* CaYSe<sub>2</sub> [R-3m]: DFT-PBEsol heat of formation -1.94 eV/atom
* TaF<sub>3</sub>Br [C2/m]: SevenNet-0+D3(BJ) (machine-learned potential) (remark: doubtful: it relaxed to a cell whose proportions differ from the given one's by over 8%) heat of formation -2.44 eV/atom
* NbSi<sub>3</sub>C<sub>4</sub> [R3m]: DFT (LDA) (remark: doubtful: it includes the strain energy of another functional's geometry) heat of formation -0.04 eV/atom
* C22H15Cl2O6P [P1]: DFT (LDA) (remark: doubtful: it includes the strain energy of another functional's geometry) heat of formation -0.33 eV/atom
* WSb<sub>2</sub> [Pa-3]: DFT (r2SCAN) heat of formation 0.84 eV/atom
* ordered Hf<sub>0.5</sub>Ti<sub>0.5</sub>N [Pmmn]: MS2 (remark: doubtful: it includes the strain energy of another functional's geometry) heat of formation -1.83 eV/atom
* TaTiVWS<sub>8</sub> [P2/m]: SOGGA11 (remark: doubtful: it includes the strain energy of another functional's geometry) heat of formation -0.87 eV/atom
* Fe<sub>6</sub>BGe<sub>2</sub> [P-62m]: DFT (LDA) (remark: doubtful: it includes the strain energy of another functional's geometry) heat of formation -0.21 eV/atom
* TaTi<sub>2</sub>C<sub>2</sub> [P6<sub>3</sub>/mmc]: DFT-PBEsol heat of formation -0.70 eV/atom
* MnCo<sub>2</sub>Pt<sub>9</sub> [P4/mmm]: MACE-MPA-0 (machine-learned potential) heat of formation -0.16 eV/atom
* VNiBi [P63/mmc]: SevenNet-0 (machine-learned potential) (remark: not the ground state) heat of formation 0.25 eV/atom
* AuSn<sub>4</sub>InSb<sub>4</sub> [P2]: DFT (r2SCAN) (remark: doubtful: it includes the strain energy of another functional's geometry) heat of formation 0.14 eV/atom
* CoNiB<sub>2</sub> [Amm2]: RPA@r²SCAN (remark: doubtful: it includes the strain energy of another functional's geometry) heat of formation -0.20 eV/atom
* Ni<sub>3</sub>Mg [I4/mmm]: DFT-PBEsol heat of formation -0.02 eV/atom
* Pb<sub>3</sub>HgS<sub>4</sub> [P4/mmm]: DFT (r2SCAN) heat of formation -0.49 eV/atom
* PuGa2 [P6/mmm]: MACE-MPA-0 (machine-learned potential) heat of formation -0.48 eV/atom; vs observed: formation enthalpy -189.9 kJ/mol (solution calorimetry)
* ordered Zn<sub>0.5</sub>Hg<sub>0.5</sub>Se [P2<sub>1</sub>/m]: rev-vdW-DF2 heat of formation -0.32 eV/atom
* Hg<sub>3</sub>Zn<sub>5</sub>S<sub>6</sub>Te<sub>2</sub> [P3m1]: DFT (r2SCAN) heat of formation -0.56 eV/atom
* Ga<sub>6</sub>N<sub>2</sub>P<sub>3</sub>Sb [Pm]: SCAN (remark: doubtful: it includes the strain energy of another functional's geometry) heat of formation -0.19 eV/atom
* MgHF [P4/nmm]: PBEsol+D3 heat of formation -1.80 eV/atom
* Ni<sub>3</sub>Si [Fm-3m]: SevenNet-l3i5 (machine-learned potential) heat of formation -0.40 eV/atom; vs observed: Ni3Si (Pm-3m): formation enthalpy -149.1 kJ/mol (298 K)
* Sr<sub>2</sub>LiAgP<sub>2</sub> [Pmm2]: DFT (r2SCAN) heat of formation -0.96 eV/atom
* HgSnZnSe3 [P3m1]: hybrid DFT (HSE06) (remark: doubtful: it includes the strain energy of another functional's geometry) heat of formation -0.33 eV/atom
* Hf<sub>2</sub>IrRhCo<sub>2</sub>Ga<sub>2</sub> [P-4m2]: hybrid DFT (HSE06) (remark: doubtful: it includes the strain energy of another functional's geometry) heat of formation -0.90 eV/atom